Simulation summary

Gallium on the boron site in chalcopyrite CuBS2 (site fraction 1/10) was studied in LDA, where its calculated widest gap near the Fermi level equals 1.736 eV and its calculated gap between filled and empty levels equals 1.736 eV. As measured, CuBS2 (I-42d) has an optical gap of 3.61 eV (at an unstated temperature, by diffuse reflectance, on a powder).
The neutral copper interstitial in Mo2SSeTe2 (Pm) (cell size N_atoms = 36) was studied in LDA, where its calculated widest gap near the Fermi level equals 0.503 eV and its calculated gap between filled and empty levels equals 0.000 eV.
Sn2Ge3SeTe4 (Cm) was studied in HSE06, where its calculated widest gap near the Fermi level equals 0.557 eV and its calculated gap between filled and empty levels equals 0.557 eV.
Within HSE06+D3(BJ), antimony on the tellurium site (6-fold site) in Te4O9 (R-3) (site fraction 1/8) is found to have a calculated widest gap near the Fermi level of 3.489 eV and a calculated gap between filled and empty levels of 0.000 eV.
Pb8S3Se3Te2 (Pm) was studied in HISS+SOC, where its calculated widest gap near the Fermi level equals 0.833 eV and its calculated gap between filled and empty levels equals 0.833 eV.
Within GW (G₀W₀@r²SCAN), tellurium on the sulfur site (site 2 of 2) in ordered SnS1.5Se0.5 (C2) (site fraction 1/18) is found to have a calculated widest gap near the Fermi level of 2.772 eV and a calculated gap between filled and empty levels of 2.772 eV.
Ga6P3As2Sb (Cm) was studied in r²SCAN, where its calculated widest gap near the Fermi level equals 0.705 eV and its calculated gap between filled and empty levels equals 0.705 eV.
magnesium chromate(VI) (C2/m) was studied in PBEsol+U, where its calculated widest gap near the Fermi level equals 2.664 eV and its calculated gap between filled and empty levels equals 2.664 eV.
P substituting for Te (5-fold site) in Na2PtTe2 (Cmc21) (1 in 12) was studied in r²SCAN, where its calculated widest gap near the Fermi level equals 0.282 eV and its calculated gap between filled and empty levels equals 0.282 eV.
K2TeBr4I2 (C2/m) was studied in r²SCAN, where its calculated widest gap near the Fermi level equals 2.024 eV and its calculated gap between filled and empty levels equals 2.024 eV.
A neutral Br vacancy in RbO4Br (Pnma) (48-atom cell) was studied in HSE06, where its calculated widest gap near the Fermi level equals 1.815 eV, its calculated gap between filled and empty levels equals 1.273 eV, its net spin moment of the cell equals 3 μB and its largest spin moment on one atom equals 0.584 μB.
Within DD-r²SCANH, LaCoH6 (R-3m) is found to have a calculated widest gap near the Fermi level of 3.346 eV and a calculated gap between filled and empty levels of 3.346 eV.
Within HSE06, bromine on the sulfur site (next to 1 Cr, 2 Ga and 1 Mg) in MgCrGaS4 (Imma) (site fraction 1/16) (remark: doubtful) is found to have a calculated widest gap near the Fermi level of 0.874 eV and a net spin moment of the cell of 13 μB.
FeTi2O5 (Cmcm) was studied in HSE06 (remark: doubtful), where its calculated widest gap near the Fermi level equals 1.944 eV.
Selenium on the sulfur site (site 1 of 3) in SrPS3 (P21/c) (site fraction 1/24) was studied in HSE06, where its calculated widest gap near the Fermi level equals 4.213 eV and its calculated gap between filled and empty levels equals 4.213 eV.
Within HSE06, cotunnite HfO2 (Pnma) is found to have a calculated widest gap near the Fermi level of 4.910 eV and a calculated gap between filled and empty levels of 4.910 eV. Measurements on HfO2 (phase not stated) find a band gap of 5.68 eV (approximate value).
Within HSE06, Dy substituting for Lu in scheelite-type LuVO4 (I41/a) (1 in 4) (remark: doubtful) is found to have a calculated widest gap near the Fermi level of 4.127 eV and a calculated gap between filled and empty levels of 4.127 eV. When LuVO4 (I41/amd) is measured, the optical gap is 3.76 eV (at an unstated temperature, by optical absorption, on a single crystal).
Within r²SCAN+SOC, the neutral phosphorus vacancy (site 4 of 4) in In7GaP6Sb2 (Cm) (cell size N_atoms = 32) is found to have a calculated widest gap near the Fermi level of 0.348 eV and a calculated gap between filled and empty levels of 0.000 eV.
wurtzite cadmium(II) selenide (P63mc) was studied in mBJ, where its calculated widest gap near the Fermi level equals 1.966 eV and its calculated gap between filled and empty levels equals 1.966 eV. When it is measured, the band gap is 1.7 eV (hexagonal).
Within HSE06, Cd2Hg3Zn2Te7 (P1) is found to have a calculated widest gap near the Fermi level of 0.892 eV and a calculated gap between filled and empty levels of 0.892 eV.
Within OFR2, P substituting for S (next to 4 Ge and 2 Sn) in SnGe2STe2 (Pm) (1 in 4) is found to have a calculated widest gap near the Fermi level of 0.458 eV and a calculated gap between filled and empty levels of 0.000 eV.
Antimony on the oxygen site in sinoite (disilicon dinitride oxide) (8.33% Sb doping) was studied in r²SCAN, where its calculated widest gap near the Fermi level equals 2.830 eV and its calculated gap between filled and empty levels equals 1.413 eV.
Within LDA, iron on the beryllium site in B3 beryllium selenide (site fraction 1/27) (remark: doubtful) is found to have a calculated widest gap near the Fermi level of 0.633 eV. When undoped BeSe (F-43m) is measured, the band gap is 4.2 eV.
Gold on the tantalum site in orthorhombic lanthanum orthotantalate (site fraction 1/4) was studied in DD-r²SCANH, where its calculated widest gap near the Fermi level equals 3.626 eV and its calculated gap between filled and empty levels equals 3.626 eV.
Silicon on the arsenic site (site 2 of 2) in a sheet of diarsenic trioxide (site fraction 1/8) was studied in HISS, where its calculated widest gap near the Fermi level equals 3.692 eV, its calculated gap between filled and empty levels equals 3.692 eV, its net spin moment of the cell equals 1 μB and its largest spin moment on one atom equals 0.141 μB.
β-Ge3N4 (P63/m) was studied in DD-RSH-CAM, where its calculated widest gap near the Fermi level equals 4.491 eV and its calculated gap between filled and empty levels equals 4.491 eV.
Within r²SCANh, chromium on the vanadium site in tetragonal zircon bismuth orthovanadate (site fraction 1/6) is found to have a calculated widest gap near the Fermi level of 1.340 eV, a calculated gap between filled and empty levels of 1.340 eV, a net spin moment of the cell of 1 μB and a largest spin moment on one atom of 0.947 μB.
Selenium on the copper site (site 1 of 2) in copper zinc tin sulfide (I-4) (site fraction 1/8) was studied in r²SCAN+D3(BJ) (remark: doubtful: the moment doesn't fit the electron count, so bands are partly filled on this k-mesh), where its calculated widest gap near the Fermi level equals 0.266 eV and its calculated gap between filled and empty levels equals 0.000 eV.
Within HSE06, potassium on the barium site in barium indium oxide (C2/m) (12.5% K doping) is found to have a calculated widest gap near the Fermi level of 2.251 eV, a calculated gap between filled and empty levels of 2.251 eV, a net spin moment of the cell of 1 μB and a largest spin moment on one atom of 0.607 μB. Experiment gives Ba2In2O5 (Ima2) an optical gap of 2.94 eV (at an unstated temperature, by diffuse reflectance spectroscopy, on a polycrystal).
Germanium on the gallium site in perovskite YGaO3 (Pnma) (site fraction 1/8) was studied in HSE06, where its calculated widest gap near the Fermi level equals 4.762 eV and its calculated gap between filled and empty levels equals 0.000 eV.
Sodium on the silicon site in alpha-quartz silicon dioxide (P3221) (11.1% Na doping) was studied in LC-ωPBE (remark: doubtful: the cell isn't fully relaxed), where its calculated widest gap near the Fermi level equals 8.420 eV, its calculated gap between filled and empty levels equals 8.420 eV, its net spin moment of the cell equals 1 μB and its largest spin moment on one atom equals 0.416 μB. In the lab, undoped SiO2 (quartz, P3121) shows a band gap of 9.0 eV (approximate).
Within AM05+U, platinum on the iron site in FeSb4 (C2) (site fraction 1/6) is found to have a calculated widest gap near the Fermi level of 0.339 eV and a calculated gap between filled and empty levels of 0.000 eV.